First-principles data

Q: What does rSCAN give for Ge3Sc4Si (#8) (remark: doubtful: it includes the strain energy of another functional's geometry)?
A: The energy of mixing ΔE_mix (reference states: ScSi and ScGe, both in space group Cmcm) is 6.001 meV atom⁻¹.

Q: What does BEEF-vdW give for Ba4Pt2ZnCuSb4 (Imm2) (-3% uniaxial strain along [001])?
A: The mean density of states in a window of roughly ±0.4 eV centred on EF is 0.255 states/eV per atom, the strain energy Es is 6.909 meV atom⁻¹ and the uniaxial stress (tension positive) is -2.436 GPa.

Experiment gives unstrained ZrN (Fm-3m) a volume of 11.99 Å³/atom (diffraction).
Q: What does hybrid DFT (HSE06) give for rock-salt ZrN (Fm-3m) (-2.4% uniaxial strain along [001])?
A: The cell volume per atom is 11.7 Å^3/atom.

Task: estimate the GFN1-xTB (tight binding) result for AsGa4P2Sb (#156) (under uniaxial strain of +2% in the [1-100] direction).
Answer: lowest optical phonon frequency at Γ (imaginary shown as negative) 29.48 cm-1

Task: estimate the DFT (PBEsol) result for Al8P5Sb3 (#6) ((010) plane strained biaxially by +1.5%).
Answer: strain energy Es 4.604 meV atom⁻¹ and average in-plane stress (tensile positive) 2.095 GPa

Q: What does DFT (r2SCAN) give for GeO8PbZn4 (#216)?
A: The crystallographic density Dx is 7.043 g/cc, the average distance from each atom to its closest neighbor is 1.959 angstrom, the a-axis length is 8.578 angstrom and the average distance from the Pb site to its 4 nearest neighbors is 2.047 angstrom.

Task: estimate the DFT (r2SCAN) result for CSc2 (#164).
Answer: mean density of states in a window of roughly ±0.2 eV centred on EF 0.776 states/eV per atom and ⟨vF⟩ 2.203 10⁵ m/s

Task: estimate the hybrid DFT (HSE06) result for NaRhTe2 (#160) (remark: doubtful).
Answer: harmonic mean of the directional hole effective masses 0.675 m_e

Q: What does DFT-LDA give for L12 NbRu3 (#221)?
A: The lowest optical phonon frequency at Γ (imaginary shown as negative) is 147.9 cm-1.

Q: What does PET-OMAD-S (machine-learned potential) give for Li3Lu2ScPt3Sn3 (Imm2) (remark: without LO-TO splitting)?
A: The maximum zone-center phonon frequency (no LO-TO splitting) is 359 cm-1.

Task: estimate the optB88-vdW result for BiF6Y (#225) (remark: doubtful).
Answer: me* 0.94 m_e

Task: estimate the PBEsol+DMFT result for N2TiZr3 (#38).
Answer: maximum long-time d-shell magnetic moment in the paramagnetic phase 0.087 μ_B, largest instantaneous d-shell magnetic moment 1.489 μ_B and quasiparticle mass enhancement 1/Z 1.050

Task: estimate the HSE06+BSE result for CuS2Y (#156) (at the lattice parameters of YCuSe2).
Answer: 589 nm refractive index with excitonic contributions included 2.959

As measured, O3PbZr (Pbam) has a volume of 14.27 Å³/atom (100 K, diffraction).
Q: What does hybrid DFT (HSE06) give for O3PbZr (#148) (remark: doubtful: it relaxed to a cell whose proportions differ from the given one's by over 8%)?
A: The cell volume per atom is 19.6 Å^3/atom.

Q: What does DFT (PBEsol) give for Cu4InLa (#216) ((001) plane strained biaxially by +2%) (remark: without LO-TO splitting)?
A: The maximum zone-center phonon frequency (no LO-TO splitting) is 220 cm-1.

Q: What does hybrid DFT (HSE06) give for BaHfSb2 (#166) (at the lattice parameters of BaHfAs2)?
A: The mean density of states in a window of roughly ±0.2 eV centred on EF is 0.171 states/eV per atom and the ⟨vF⟩ is 7.723 10⁵ m/s.